Simulation summary

Task: estimate the PET-MAD-S 1.6 (machine-learned potential) result for tetragonal HfTaC2 (space group P4/mmm).
Answer: bulk modulus K 241 GPa

Task: estimate the DFT (PBEsol) result for tetragonal ZnMg3O4 (space group P4/mmm) (-1.6% biaxial strain in the (001) plane).
Answer: bulk modulus K 179 GPa

Q: What does DFT (PBEsol) give for rhombohedral CaCN2 (calcium cyanamide) (space group R-3m) (+1.6% biaxial strain in the (0001) plane)?
A: The bulk modulus K is 68 GPa.

Measurements on LaNbO4 (C2/c) find a bulk modulus of 111 GPa (high-pressure study to 3.3 GPa).
Task: estimate the PET-OMAD-S (machine-learned potential) result for m-lanthanum niobate (at 12 GPa).
Answer: bulk modulus K 163 GPa

Q: What does DFT (r2SCAN) give for tetragonal NbTaV2C4 (space group P4/mmm)?
A: The bulk modulus K is 315 GPa.

Task: estimate the DFT (PBEsol) result for Sc2PC2 (space group I4/mmm).
Answer: bulk modulus K 154 GPa

Task: estimate the DFT (PBEsol) result for YP (space group Fm-3m).
Answer: bulk modulus K 92 GPa

Task: estimate the PET-OMAD-S (machine-learned potential) result for Hg3STe2 (space group I-4m2).
Answer: bulk modulus K 45 GPa

Task: estimate the PET-OMAD-S (machine-learned potential) result for SnGeO4 (space group I41md).
Answer: bulk modulus K 198 GPa

Q: What does DFT (r2SCAN) give for tetragonal W2TaTi (space group P4mm)?
A: The bulk modulus K is 212 GPa.

Q: What does DFT (PBE) give for AuIn2 (space group Fm-3m)?
A: The bulk modulus K is 53 GPa.

Q: What does PET-OMAD-S (machine-learned potential) give for In2AlN3 (space group P-3m1)?
A: The bulk modulus K is 188 GPa.

Task: estimate the DFT (r2SCAN) result for antifluorite K2Se (space group Fm-3m).
Answer: bulk modulus K 18 GPa

Task: estimate the DFT-LDA result for tetragonal W2Mo (space group I4/mmm) (on the lattice of NbW2).
Answer: bulk modulus K 272 GPa

Q: What does DFT (PBEsol) give for orthorhombic MoWNSi (space group Pmm2)?
A: The bulk modulus K is 270 GPa.

Task: estimate the PET-OMAD-S (machine-learned potential) result for TiTaVC2 (space group R3m).
Answer: bulk modulus K 207 GPa

When MgSe (Fm-3m) is measured, the bulk modulus is 62.8 GPa (powder, energy-dispersive X-ray diffraction under pressure).
Q: What does DFT (PBEsol) give for NaCl-type magnesium selenide (+5.4% shear strain between [110] and [001])?
A: The bulk modulus K is 65 GPa.

Q: What does DFT (PBEsol) give for trigonal SnPdAuGa (space group P3m1)?
A: The bulk modulus K is 111 GPa.

Q: What does PET-OMAD-S (machine-learned potential) give for cubic Mo2TaNb (space group Fm-3m)?
A: The bulk modulus K is 208 GPa.

Experiment gives AgBr (Fm-3m) a bulk modulus of 40.5 GPa (rock salt, single crystal, 300 K, adiabatic, from single-crystal elastic constants, ultrasonic pulse).
Task: estimate the DFT (PBEsol) result for rock-salt silver(I) bromide.
Answer: bulk modulus K 53 GPa

Q: What does DFT (PBEsol) give for tetragonal RbCsH2 (space group P4/mmm)?
A: The bulk modulus K is 11 GPa.

In the lab, SnSe (alpha-SnSe, GeS type, orthorhombic Pnma) shows a bulk modulus of 31.1 GPa (synchrotron powder XRD in DAC).
Task: estimate the DFT (PBEsol) result for rock-salt SnSe (space group Fm-3m).
Answer: bulk modulus K 58 GPa

Task: estimate the DFT (PBEsol) result for tetragonal CuRhRuTa (space group P4mm).
Answer: bulk modulus K 254 GPa

When BaCO3 (Pnma) is measured, the bulk modulus is 48 GPa (powder, high-pressure X-ray diffraction).
Task: estimate the DFT (PBEsol) result for rhombohedral BaCO3 (barium carbonate) (space group R3m) (+3% uniaxial strain along [0001]).
Answer: bulk modulus K 49 GPa